Relaxed structures from a DFT study of Ru on Zr's site in ZrO2 (Pca21)

They can include metastable forms and reference structures, such as a clean host or a free molecule. Learned potentials proposed many of the starting structures, and made any amorphous part.

A periodic cell (O64RuZr31, charge +3, net moment 1 μB), relaxed in DD-RSH-CAM with forces of up to 0.11 eV/Å left:
96
Lattice="10.5722 0 0 5.2861 -10.1442 0 5.2861 0 -10.1948" pbc="T T T"
Zr 10.759 -3.927 -10.172
Zr 16.038 -3.837 -10.189
Zr 13.327 -1.228 -10.191
Zr 16.03 -8.919 -10.132
Zr 18.563 -6.243 -10.085
Zr 13.477 -6.115 -10.115
Zr 8.166 -1.275 -10.101
Ru 10.933 -8.969 -10.01
O 20.156 -9.959 -9.101
O 14.777 -10.016 -8.892
O 12.044 -5.228 -8.856
O 17.317 -5.189 -8.877
O 9.393 -4.898 -8.898
O 14.688 -4.884 -8.897
O 6.842 -0.105 -8.9
O 12.138 -0.089 -8.873
O 11.335 -7.993 -8.516
O 11.362 -2.811 -8.477
O 16.635 -7.841 -8.422
O 8.692 -7.258 -8.372
O 13.976 -7.31 -8.445
O 6.083 -2.794 -8.44
O 8.725 -2.226 -8.376
O 13.994 -2.177 -8.402
Zr 13.173 -8.96 -7.577
Zr 18.345 -8.875 -7.574
Zr 10.387 -6.186 -7.572
Zr 15.702 -6.241 -7.579
Zr 7.776 -3.852 -7.595
Zr 13.062 -3.823 -7.594
Zr 5.163 -1.185 -7.647
Zr 10.493 -1.202 -7.592
O 9.139 -9.977 -6.432
O 14.438 -9.987 -6.352
O 9.121 -4.925 -6.365
O 14.378 -4.919 -6.352
O 6.51 -0.144 -6.371
O 6.465 -5.207 -6.341
O 11.74 -5.184 -6.319
O 11.77 -0.124 -6.302
O 12.456 -7.876 -5.936
O 9.823 -7.306 -5.893
O 15.105 -7.311 -5.862
O 7.188 -2.839 -5.86
O 12.457 -2.795 -5.887
O 4.547 -2.208 -5.888
O 9.84 -2.228 -5.871
O 7.174 -7.904 -5.824
Zr 10.748 -8.951 -5.109
Zr 8.099 -6.258 -5.076
Zr 13.353 -6.257 -5.067
Zr 5.439 -3.836 -5.087
Zr 8.091 -1.185 -5.093
Zr 13.385 -1.179 -5.098
Zr 16.002 -8.947 -5.035
Zr 10.731 -3.841 -5.027
O 9.369 -9.972 -3.837
O 14.66 -9.999 -3.842
O 6.725 -5.241 -3.798
O 12.05 -5.226 -3.777
O 9.387 -4.945 -3.812
O 14.672 -4.894 -3.827
O 6.72 -0.178 -3.819
O 12.024 -0.191 -3.725
O 11.315 -7.897 -3.367
O 8.697 -2.283 -3.372
O 3.387 -2.247 -3.355
O 8.676 -7.307 -3.326
O 14.008 -7.317 -3.308
O 6.03 -2.857 -3.305
O 11.316 -2.867 -3.275
O 6.058 -7.925 -3.24
Zr 5.147 -6.212 -2.655
Zr 7.833 -8.975 -2.633
Zr 13.018 -8.969 -2.552
Zr 7.78 -3.884 -2.553
Zr 10.433 -6.267 -2.529
Zr 13.061 -3.88 -2.516
Zr 5.101 -1.214 -2.538
Zr 10.304 -1.215 -2.519
O 8.857 -0.076 -1.431
O 8.958 -10.037 -1.258
O 3.857 -5.13 -1.253
O 9.147 -4.88 -1.263
O 6.494 -5.398 -1.212
O 11.752 -5.22 -1.226
O 6.318 -0.13 -1.234
O 6.272 -10.124 -1.074
O 12.529 -7.895 -0.774
O 9.785 -7.32 -0.784
O 7.188 -2.912 -0.792
O 1.914 -2.816 -0.782
O 4.532 -2.318 -0.799
O 9.828 -2.241 -0.769
O 7.186 -7.931 -0.678
O 4.619 -7.75 -0.576

A periodic cell (O64RuZr31, charge +3, net moment 3 μB), relaxed in DD-RSH-CAM with forces of up to 0.20 eV/Å left:
96
Lattice="10.5722 0 0 5.2861 -10.1442 0 5.2861 0 -10.1948" pbc="T T T"
Zr 10.753 -3.924 -10.175
Zr 16.035 -3.837 -10.19
Zr 13.316 -1.237 -10.19
Zr 16.026 -8.919 -10.133
Zr 18.561 -6.239 -10.086
Zr 13.469 -6.111 -10.119
Zr 8.162 -1.272 -10.111
Ru 10.92 -8.994 -9.99
O 20.159 -9.937 -9.092
O 14.771 -10.016 -8.89
O 12.038 -5.229 -8.86
O 17.314 -5.192 -8.878
O 9.39 -4.898 -8.897
O 14.685 -4.882 -8.896
O 6.829 -0.125 -8.895
O 12.138 -0.088 -8.874
O 11.351 -8.007 -8.514
O 11.365 -2.806 -8.48
O 16.633 -7.841 -8.422
O 8.707 -7.273 -8.397
O 13.976 -7.31 -8.446
O 6.077 -2.806 -8.431
O 8.723 -2.226 -8.381
O 13.992 -2.171 -8.396
Zr 13.173 -8.96 -7.578
Zr 18.339 -8.874 -7.572
Zr 10.388 -6.185 -7.577
Zr 15.694 -6.242 -7.577
Zr 7.776 -3.852 -7.595
Zr 13.06 -3.825 -7.591
Zr 5.165 -1.207 -7.623
Zr 10.49 -1.202 -7.589
O 9.137 -9.983 -6.433
O 9.12 -4.929 -6.368
O 6.509 -0.148 -6.364
O 14.434 -9.99 -6.348
O 6.465 -5.208 -6.342
O 11.738 -5.183 -6.323
O 14.378 -4.918 -6.349
O 11.769 -0.125 -6.303
O 12.455 -7.876 -5.938
O 9.82 -7.309 -5.902
O 15.102 -7.316 -5.865
O 7.186 -2.839 -5.859
O 12.457 -2.795 -5.886
O 4.548 -2.212 -5.88
O 9.837 -2.232 -5.871
O 7.175 -7.902 -5.833
Zr 10.749 -8.948 -5.108
Zr 8.1 -6.261 -5.075
Zr 13.356 -6.259 -5.065
Zr 5.439 -3.846 -5.079
Zr 8.091 -1.185 -5.085
Zr 13.378 -1.178 -5.092
Zr 16.001 -8.949 -5.036
Zr 10.733 -3.841 -5.026
O 9.37 -9.971 -3.838
O 14.661 -9.997 -3.833
O 6.724 -5.245 -3.798
O 12.052 -5.225 -3.779
O 9.385 -4.941 -3.814
O 14.678 -4.904 -3.817
O 6.721 -0.174 -3.814
O 12.024 -0.191 -3.723
O 11.317 -7.894 -3.366
O 8.699 -2.279 -3.364
O 3.387 -2.248 -3.354
O 6.064 -7.919 -3.267
O 8.678 -7.309 -3.33
O 14.006 -7.319 -3.307
O 6.034 -2.854 -3.308
O 11.316 -2.865 -3.273
Zr 7.824 -8.972 -2.625
Zr 5.153 -6.223 -2.637
Zr 7.777 -3.887 -2.551
Zr 13.021 -8.967 -2.545
Zr 10.43 -6.264 -2.537
Zr 13.062 -3.879 -2.519
Zr 5.1 -1.212 -2.541
Zr 10.309 -1.212 -2.511
O 8.863 -0.073 -1.415
O 8.965 -10.034 -1.258
O 9.149 -4.877 -1.263
O 6.499 -5.351 -1.225
O 11.749 -5.221 -1.229
O 3.852 -5.129 -1.248
O 6.317 -0.129 -1.232
O 6.298 -10.118 -1.083
O 12.523 -7.891 -0.773
O 9.77 -7.325 -0.792
O 7.186 -2.898 -0.792
O 1.913 -2.821 -0.781
O 4.532 -2.315 -0.8
O 9.83 -2.235 -0.757
O 7.171 -7.904 -0.681
O 4.704 -7.752 -0.64

A periodic cell (O64RuZr31, charge +2, net moment 2 μB), relaxed in DD-RSH-CAM with forces of up to 0.18 eV/Å left:
96
Lattice="10.5722 0 0 5.2861 -10.1442 0 5.2861 0 -10.1948" pbc="T T T"
Zr 10.746 -3.912 -10.171
Zr 15.995 -3.855 -10.178
Zr 16.019 -8.926 -10.144
Zr 18.542 -6.255 -10.09
Zr 13.402 -6.231 -10.148
Zr 8.141 -1.267 -10.112
Ru 10.956 -8.893 -10.044
O 20.153 -9.937 -9.108
O 14.77 -10.017 -8.892
O 12.02 -5.252 -8.867
O 17.3 -5.194 -8.88
O 9.372 -4.888 -8.897
O 14.664 -4.901 -8.895
O 6.844 -0.095 -8.905
O 12.129 -0.097 -8.871
O 11.327 -7.987 -8.496
O 11.357 -2.821 -8.461
O 16.636 -7.841 -8.436
O 8.693 -7.257 -8.391
O 13.973 -7.308 -8.415
O 6.07 -2.791 -8.442
O 8.719 -2.223 -8.381
O 13.991 -2.183 -8.412
Zr 5.151 -1.164 -7.667
Zr 13.169 -8.967 -7.582
Zr 18.347 -8.876 -7.591
Zr 10.375 -6.174 -7.576
Zr 15.688 -6.24 -7.59
Zr 7.762 -3.848 -7.602
Zr 13.064 -3.841 -7.607
Zr 10.487 -1.199 -7.589
O 9.131 -9.974 -6.435
O 14.433 -9.997 -6.356
O 9.108 -4.924 -6.367
O 6.499 -0.144 -6.378
O 6.454 -5.197 -6.343
O 11.736 -5.185 -6.326
O 14.375 -4.917 -6.347
O 11.772 -0.128 -6.297
O 7.18 -7.891 -5.853
O 12.46 -7.882 -5.923
O 9.821 -7.304 -5.89
O 15.107 -7.31 -5.859
O 7.19 -2.836 -5.864
O 12.467 -2.797 -5.886
O 4.549 -2.198 -5.889
O 9.841 -2.23 -5.872
Zr 10.735 -8.955 -5.104
Zr 8.091 -6.256 -5.069
Zr 13.359 -6.263 -5.062
Zr 5.431 -3.826 -5.082
Zr 8.088 -1.187 -5.085
Zr 13.381 -1.167 -5.079
Zr 16.016 -8.938 -5.036
Zr 10.737 -3.841 -5.029
O 14.666 -9.995 -3.852
O 9.377 -9.976 -3.835
O 6.729 -5.236 -3.795
O 12.054 -5.222 -3.779
O 9.39 -4.939 -3.813
O 14.683 -4.9 -3.813
O 6.726 -0.166 -3.82
O 12.027 -0.172 -3.697
O 11.306 -7.893 -3.369
O 3.384 -2.255 -3.356
O 8.692 -2.277 -3.373
O 6.036 -7.905 -3.286
O 8.658 -7.304 -3.312
O 13.991 -7.314 -3.301
O 11.318 -2.86 -3.283
O 6.029 -2.844 -3.315
Zr 5.152 -6.215 -2.625
Zr 13.017 -8.962 -2.548
Zr 7.777 -8.924 -2.52
Zr 10.416 -6.266 -2.528
Zr 7.767 -3.879 -2.533
Zr 13.057 -3.878 -2.507
Zr 5.091 -1.201 -2.538
Zr 10.31 -1.206 -2.522
O 8.863 -0.076 -1.445
O 8.983 -10.081 -1.27
O 9.095 -4.925 -1.257
O 6.448 -5.291 -1.24
O 11.719 -5.211 -1.228
O 3.812 -5.144 -1.25
O 6.326 -0.13 -1.234
O 6.257 -10.142 -1.086
O 12.505 -7.895 -0.782
O 9.806 -7.332 -0.796
O 7.177 -2.871 -0.786
O 1.896 -2.821 -0.778
O 4.513 -2.334 -0.807
O 9.815 -2.263 -0.782
O 7.209 -7.951 -0.667
O 4.654 -7.743 -0.62
Zr 8.05 -1.21 -0.002
